Calculated properties

Within DFT (PBEsol), BeZnPb2Sb2As2 (space group P1) is found to have a bulk modulus of 51 GPa.
CdCo₂Ge₂ (space group #164) was studied in DFT (PBEsol), where its energy of formation equals -0.03 eV/atom.
AlCuSeS (space group #8) was studied in DFT (PBEsol), where its volume equals 19.8 Å³/atom.
HgCa₂F₆ (space group #71) ((001)-plane biaxial strain: -2.4%) was studied in AM05, where its calculated smallest direct gap equals 3.000 eV.
InRh₃ (space group #139) (in the Pd₃In lattice) was studied in DFT (r2SCAN), where its density of states within about 0.2 eV of the Fermi level equals 1.042 states/eV per atom, its mean Fermi velocity equals 1.787 10⁵ m/s, its Drude plasma energy (mean over directions) equals 2.635 eV, its Drude plasma energy (in the basal plane) equals 2.698 eV, its Drude plasma energy (along c) equals 2.503 eV and its resistivity times mean free path, ρλ (mean over directions) equals 23.11 10⁻¹⁶ Ω m².
VLi₃Se₄ (space group #215) was studied in DFT (PBEsol), where its calculated band gap equals 1.44 eV.
Within DFT (r2SCAN), GaZnTiMg (space group #47) is found to have a density of states within about 0.2 eV of the Fermi level of 0.430 states/eV per atom and a mean Fermi velocity of 4.577 10⁵ m/s.
Al₂PtRh (space group #225) was studied in DFT (PBEsol), where its energy of formation equals -0.99 eV/atom.
BiCu₄Pd (space group #216) was studied in PET-OMAD-S (machine-learned potential), where its volume equals 14.2 Å³/atom.
Within DD-RSH-CAM, Zn₄CdMgTe₆ (space group #25) is found to have a calculated smallest direct gap of 2.471 eV.
Within HSE06+D3, SiAsS (space group #2) (uniaxially strained by -1.2% along [100]) (remark: without LO-TO splitting) is found to have a top optical phonon of 559 cm-1.
Within DFT (PBEsol), VSrF₆ (space group #166) ((11-20)-plane biaxial strain: +2%, cell clamped out of plane) (remark: without LO-TO splitting) is found to have a top optical phonon of 606 cm-1.
Cd3BeS2Te2 (space group R3m) was studied in DFT (PBEsol), where its lowest optical phonon at the zone centre (negative if imaginary) equals 24.53 cm⁻¹.
In₄Pt (space group #221) was studied in DFT (r2SCAN), where its volume equals 27.8 Å³/atom.
Within DFT (PBEsol), Li₇O₂Cl₃ (space group #139) is found to have an elastic constant C33 of 85.39 GPa, an elastic constant C44 of 33.14 GPa, a Poisson's ratio (Hill average) of 0.224, a longitudinal speed of sound in a polycrystal of 6.644 km/s, a transverse speed of sound in a polycrystal of 3.961 km/s and an elastic Debye temperature of 565.0 K.
Within DFT (LDA), SnCuLu (space group #186) is found to have an energy of formation of -0.60 eV/atom.
Pd3PtAs8 (space group R-3) was studied in PET-OMAD-S (machine-learned potential), where its transverse speed of sound in a polycrystal equals 2.667 km/s and its elastic Debye temperature equals 338.3 K.
In the lab, SiS2 (bulk chain structure of edge-sharing tetrahedra, Ibam) shows a highest zone-centre phonon of 630 cm⁻¹ (Raman). CdI2-type SiS₂ was studied in rVV10 (remark: without LO-TO splitting), where its top optical phonon equals 542 cm-1.
Within PBEsol+DMFT, inverse perovskite InTi₃N is found to have a largest lasting moment of a d shell in the paramagnet of 0.264 μB, a largest instantaneous moment of a d shell of 1.624 μB and a mass enhancement of the quasiparticles of 1.341.
Within DFT (PBEsol), Tl2O6BrCl (space group R3m) is found to have a static permittivity of 18.4.
Within SCAN, ScB4N5 (space group I-4m2) is found to have a density of states within about 0.2 eV of the Fermi level of 0.082 states/eV per atom.
When unstrained AlNi (CsCl structure, Pm-3m) is measured, the band gap is 0 eV (metallic, no gap). β-AlNi ([110] axis strained by +2%, remaining dimensions unchanged) was studied in hybrid DFT (HSE06), where its calculated band gap equals 0.00 eV.
CuRu₃Ti₄ (space group #47) was studied in r2SCAN+D3(BJ)-ATM+SOC, where its volume equals 14.3 Å³/atom.
Experiment gives Ga2S3 (Cc) a volume of 21.34 Å³/atom (294 K, diffraction). hexagonal Ga₂S₃ was studied in MACE-MPA-0 (machine-learned potential), where its volume equals 23.0 Å³/atom.